Calculated properties

- rutile-type WO2: r²SCAN (remark: doubtful: it includes the strain energy of another functional's geometry) energy of formation -2.01 eV/atom; vs experiment: WO2 (P21/c): formation enthalpy -589.5 kJ/mol, or -2.037 eV/atom (298.15 K)
- (11-20) GaCaGeH surface (P3m1), film thickness 8.3 Å: PBE0@PBE ionization energy 4.64 eV
- (010) AlIn2PAs2 surface (Cm), film thickness 6.2 Å: DFT-LDA surface energy 0.81 J/m2
- β-cristobalite SiO2 (I-42d), nitrogen replacing oxygen, 1 out of 16: r²SCAN net spin moment of the cell 1 μB, largest spin moment on one atom 0.584 μB
- CsCNS (Pnma), boron replacing carbon, 1 out of 8: r²SCAN net spin moment of the cell 1 μB, largest spin moment on one atom 0.288 μB
- MnP-type ZrTe: GGA-PBE lattice constant a 7.423 Å, lattice constant b 3.802 Å, lattice constant c 7.030 Å, density 7.325 g/cm³, mean distance to the nearest neighbour 2.892 Å, shortest distance between two atoms 2.892 Å; vs experiment: a = 7.391, b = 3.772, c = 6.943 Å (293 K, diffraction, on the paper's own axes)
- YInGe2O7 (C2): MACE-MPA-0 (machine-learned potential) shear modulus (Hill average) 43.14 GPa, Young's modulus (Hill average) 115.6 GPa, highest zone-centre vibration of the computed cell 833.8 cm⁻¹
- TaAs2 (C2/m), (001) surface, 13.5 Å film: r²SCAN theoretical band gap 0.00 eV
- Ge2NPO (Cc): GGA-PBE (remark: doubtful) hole mass (harmonic mean over directions) 1.496 m_e
- AlGaSb2 (R3m), neutral missing antimony atom (next to 1 Al and 3 Ga), 28-atom supercell, referenced to the pure elements: DFT-LDA defect formation energy 3.25 eV
- 3R-MoSSe, 2D slab, thickness of 3 layers: WC theoretical band gap 0.00 eV; vs experiment: MoSSe (Janus 1H monolayer, P3m1): optical gap 1.75 eV (monolayer, 77 K, photoluminescence)
- (010) Nb2O5 surface (Pmmn), film thickness 6.4 Å: SevenNet-0 (machine-learned potential) surface energy 0.61 J/m2
- In2PSb, film, in (11-20) orientation,, ~9 Å slab cut parallel to {110} of the cubic parent structure, with Bi occupying the outermost Sb sites: HSE theoretical smallest direct gap 1.471 eV
- t-ZrO2, neutral missing zirconium atom, 24-atom simulation cell: GGA-PBEsol mean outward shift of the defect site's first shell of neighbours 0.059 Å, largest shift of a host atom 0.272 Å
- SrBaO2 (P4/mmm): PET-OMAD-S (machine-learned potential) volume 19.0 Å³/atom
- SiGeC2 (P-4m2), neutral missing carbon atom (next to 4 Si), 32-atom supercell, referenced to the pure elements: r²SCAN defect formation energy 4.94 eV
- Sb4SSe5, sheet: GGA-PBEsol lattice constant a 3.975 Å, lattice constant b 6.882 Å, height between the outermost atoms 6.821 Å
- GeBi2Te4 (R-3m), 2D slab, 1 monolayer: DFT-LDA theoretical smallest direct gap 1.135 eV; vs experiment: bulk GeBi2Te4 (trigonal, R-3m): band gap 0.19 eV
- NiCoRu2 (Pmmm): GGA-PBEsol (remark: doubtful) net moment 0.33 μB/atom
- SiGe (P-6m2): GGA-PBE theoretical gap between filled and empty levels 0.163 eV
- (100) PbSiO4 surface (Pmn21), film thickness 6.0 Å: HSE06@PBE electron affinity 7.07 eV
- (110) GaAs surface, film thickness 8.1 Å: GGA-PBEsol theoretical smallest direct gap 1.238 eV; vs experiment: bulk GaAs (sphalerite, F-43m): band gap 1.43 eV (at Γ)
- claudetite (As2O3), 2D slab, 1 monolayer: PBE+D3(BJ) cleavage energy 0.30 J/m2
- (110) Ge2N2O surface (Imm2), film thickness 11.8 Å: PBE+rVV10L ionization energy 6.83 eV